Calculated properties

Crystal & Symmetry & System & observed & Functional & Volume [Å³ per atom] \\
\hline
K2NiF4-type Ba2O4Sn & - & +3% biaxial strain in the (001) plane & unstrained Ba2O4Sn (I4/mmm): volume = 16.17 Å³/atom (diffraction) & PET-OMat-S (machine-learned potential) & 18 \\
SbB5N6 & R32 & - & - & GFN1-xTB (tight binding) & 10 \\
MoH & P42/mmc & - & - & LDA & 9 \\
CdGa2Sb2 & Cmmm & - & - & r2SCAN+D3(BJ) & 24 \\
Ca3In3CdPb & R-3m & - & - & PBEsol & 28 \\
orthorhombic BrSbSe & Pnma, no. 62 & - & - & PBE+D3 & 30 \\
AuSb4 & Ccce & - & - & revPBE+D3(BJ) & 26 \\
Zn3CdO4 & Cmm2 & - & - & rev-vdW-DF2 & 11 \\
trigonal AlCu2O4Sc & P-3m1, no. 164 & - & - & PBEsol+U & 11 \\
orthorhombic FeMn2Ni3 & Pmmm, no. 47 & - & - & PBEsol & 11 \\
InSc2AlN4 & P-4m2 & -0.75% biaxial strain in the (001) plane & - & LDA & 13 \\
ZrTiMo2Si4 & Pmm2 & +1% uniaxial strain along [001] & - & PBE & 16 \\